Computed values

Q: What does optB88-vdW give for BaMgAsBr (space group P4/nmm)?
A: The calculated E_g is 1.27 eV.

Task: estimate the PBE0 result for Fr2AuScBr2Cl4 (space group I4/mmm, No. 139).
Answer: calculated E_g 4.20 eV

Task: estimate the rVV10 result for GaSBr (space group Pmn21).
Answer: calculated E_g 1.67 eV

Task: estimate the DFT-HSE06 result for Ni3AuIn4 (space group Im-3m, No. 229).
Answer: calculated E_g 0.00 eV

Q: What does DD-r2SCANH give for ordered Ga0.8Al0.2N (space group R3m, No. 160)?
A: The calculated E_g is 3.91 eV.
As measured, Ga0.8Al0.2N (alloy, P63mc) has an optical gap of 3.88 eV (film, 298 K, n-type, on sapphire, transmission cut-off near 320 nm, optical transmission).

Task: estimate the CAM-B3LYP result for ordered Al1.5In0.5S3 (space group Cm, No. 8) (+2% (001) biaxial strain).
Answer: calculated E_g 6.35 eV

Task: estimate the DFT-HSE06 result for rock-salt CdS (space group Fm-3m, No. 225) (-0.5% [111] uniaxial strain).
Answer: calculated E_g 0.95 eV
As measured, unstrained CdS (hexagonal, P63mc) has a band gap of 2.42 eV.

Task: estimate the HISS result for tetragonal YC2.
Answer: calculated E_g 0.00 eV
Measurements on YC2 (I4/mmm) find a band gap of 0 eV (a metal, no gap).

Task: estimate the vdW-DF result for Ni3In (space group P63/mmc) (+3% biaxial strain in the (11-20) plane).
Answer: calculated E_g 0.00 eV
In experiments on unstrained Ni3In (P63/mmc), the band gap is 0 eV (a metal, no gap).

Q: What does LAK give for Mg2CaBN3 (space group P63/mmc, No. 194) (-1.5% (0001) biaxial strain)?
A: The calculated E_g is 0.16 eV.

Task: estimate the HISS result for Y4PNS2 (space group P2/m, No. 10).
Answer: calculated E_g 0.00 eV

Task: estimate the RS-DDH result for BeZn3S2TeSe (space group Amm2, No. 38).
Answer: calculated E_g 2.61 eV